Computed values

When GeSb2Se4 (space group R3m) is calculated with LDA, the volume is 24.4 Å³/atom.
We ran GFN1-xTB (tight binding) on B4P3N (space group P-43m) and found that its volume is 10.3 Å³/atom.
When FeSi-type ZrSb is calculated with PBEsol, the volume is 22.1 Å³/atom.
When Fe2SbAsS2 (space group P2_1, no. 4) is calculated with PET-OMat-S (machine-learned potential), the volume is 15.6 Å³/atom.
When Ag3In (Pm-3m) is measured, the volume is 17.79 Å³/atom (diffraction). We ran r²SCAN+D3(BJ)-ATM on L12 Ag3In and found that its volume is 18.1 Å³/atom.
When TaNb2C3 (space group R32, no. 155) is calculated with PBEsol, the volume is 11.3 Å³/atom.
As measured, SrSi2 (P4132) has a volume of 23.04 Å³/atom (diffraction). When α-strontium disilicide is calculated with PBEsol, the volume is 22.7 Å³/atom.
When Mo3SSe4Te (space group Cm) is calculated with PBE+D3(BJ), the volume is 20.0 Å³/atom.
When Mn3Ga (space group P6_3/mmc, no. 194) is calculated with LDA, the volume is 11.0 Å³/atom.
We ran r2SCAN on SiGe2N4 (space group P21/m) and found that its volume is 11.7 Å³/atom.
When GeSe (Pnma) is measured, the volume is 22.57 Å³/atom (diffraction). We ran MACE-MPA-0 (machine-learned potential) on rhombohedral GeSe (space group R3m) and found that its volume is 23.5 Å³/atom.
We ran LDA on B6P (space group R-3m) and found that its volume is 8.5 Å³/atom.